* tetragonal Bi2O2Te [No. 139], (100)-plane biaxial strain: +2.4%: r²SCAN volume 21.0 Å³/atom
* monoclinic HfNb3N4 [No. 12]: PET-MAD-S 1.6 (machine-learned potential) volume 11.2 Å³/atom
* tetragonal Sr4Au3Sb [No. 139]: GGA-PBEsol volume 27.9 Å³/atom
* triclinic Zn2Ge2PAs3 [No. 1], [100] axis strained by +2%, remaining dimensions unchanged: CHGNet 0.3.0 (machine-learned potential) energy relative to the unstrained cell 1.660 meV/atom, uniaxial stress, positive in tension 1.102 GPa
* Ti6Zn2C [Fm-3m]: MACE-MPA-0 (machine-learned potential) bulk modulus 115 GPa
* trigonal La3Y2LuO9 [No. 156], under biaxial strain of -2.25% in the (10-10) plane, other dimensions fixed: SG4 (remark: doubtful) hole mass (harmonic mean over directions) 3.694 m_e
* tetragonal Hf2IrRhCo2Ga2 [No. 115]: GGA-PBEsol volume 14.5 Å³/atom
* La2Te2HF [P-6m2]: DFT-LDA electron effective mass 0.28 m_e
* trigonal PdAuAl2 [No. 164]: r²SCAN formation energy -0.50 eV/atom
* orthorhombic CdZr3O [No. 63], keeping the MgZr3O lattice: r²SCAN density of states within about 0.2 eV of the Fermi level 0.608 states/eV per atom, shear modulus (Hill average) 65.01 GPa, Young's modulus (Hill average) 165.2 GPa, Poisson's ratio (Hill average) 0.271, longitudinal speed of sound in a polycrystal 5.353 km/s, transverse speed of sound in a polycrystal 3.002 km/s
* orthorhombic ordered Hg0.75Mg0.25S [No. 38], +2.4% [001]/[010] shear strain: r²SCAN energy relative to the unstrained cell 1.081 meV/atom, shear stress 0.572 GPa
* YPt2Ge2 [P4/nmm]: r²SCAN volume 18.4 Å³/atom
* orthorhombic Co6Mg3Al2Si [No. 71]: r²SCAN lattice constant a 4.055 Å, lattice constant b 5.738 Å, lattice constant c 12.16 Å, density 5.970 g/cm³, mean distance to the nearest neighbour 2.447 Å, shortest distance from Mg to its first shell of neighbours 2.461 Å
* In6N4PAs [P3m1], -1% biaxial strain in the (0001) plane: mBEEF (remark: doubtful) energy relative to the unstrained cell 2.245 meV/atom
* trigonal SrCd3Au4 [No. 156]: GGA-PBEsol lowest optical phonon at the zone centre (negative if imaginary) 31.78 cm⁻¹
* tetragonal Cd3SnSe4 [No. 121]: PBE0-1/3 calculated smallest direct gap 3.223 eV
* triclinic C4H4Br2 [No. 2], keeping the C4H4I2 lattice: r2SCAN+D3(BJ) hole mass (harmonic mean over directions) 4.238 m_e
* YAg4In [Cmmm]: PET-OMat-S (machine-learned potential) bulk modulus 74 GPa
* Ga2O3 [P63/mmc]: GGA-PBEsol volume 10.3 Å³/atom [expt.: Ga2O3 (C2/m): volume 10.44 Å³/atom (273 K, diffraction)]
* tetragonal Ta3Pb [No. 121]: GGA-PBEsol volume 19.7 Å³/atom
* rhombohedral In2Ga5PBi6 [No. 160]: r²SCAN density 6.889 g/cm³, mean distance to the nearest neighbour 2.704 Å, lattice constant a 4.484 Å, lattice constant c 77.36 Å, mean distance from the Bi site to its 4 nearest neighbours 2.786 Å
* monoclinic RuAg2CuO4 [No. 10]: MACE-MPA-0 (machine-learned potential) shear modulus (Hill average) 26.97 GPa, Young's modulus (Hill average) 74.21 GPa, Poisson's ratio (Hill average) 0.376, longitudinal speed of sound in a polycrystal 4.386 km/s, transverse speed of sound in a polycrystal 1.956 km/s, elastic Debye temperature 278.8 K
* orthorhombic IrAlO4 [No. 47], Pmmm ordering, 50% unlike pairs: MACE-MPA-0 (machine-learned potential) volume 10.2 Å³/atom
* trigonal MgCd4Zn3S8 [No. 156]: MACE-MPA-0 (machine-learned potential) (remark: without LO-TO splitting) highest zone-center phonon 336 cm-1
* tetragonal Cd4SnSe5 [No. 82]: HSE electron effective mass 2.80 m_e
* orthorhombic BeCu2GeSe4 [No. 40]: r²SCAN (remark: doubtful: it includes the strain energy of another functional's geometry) formation energy -0.37 eV/atom
* trigonal WNb2S2Te4 [No. 156]: r²SCAN (remark: doubtful: it includes the strain energy of another functional's geometry) formation energy -0.49 eV/atom
* rhombohedral BaSrSbI [No. 160]: SevenNet-0 (machine-learned potential) lowest optical phonon at the zone centre (negative if imaginary) 52.32 cm⁻¹
* tetragonal CuGaBr4 [No. 82]: B1WC calculated band gap 3.33 eV
* tetragonal Ti4Mn3Fe [No. 139], I4/mmm ordering, 50% unlike pairs: r²SCAN density of states within about 0.4 eV of the Fermi level 1.082 states/eV per atom, energy relative to the P4/mmm order 0.106 meV/atom
* orthorhombic Ta6W5Nb [No. 71], (001)-plane biaxial strain: -0.5%: N12 density of states within about 0.4 eV of the Fermi level 0.886 states/eV per atom
* orthorhombic BaSr3Cd4Bi4S2 [No. 38]: r²SCAN formation energy -0.74 eV/atom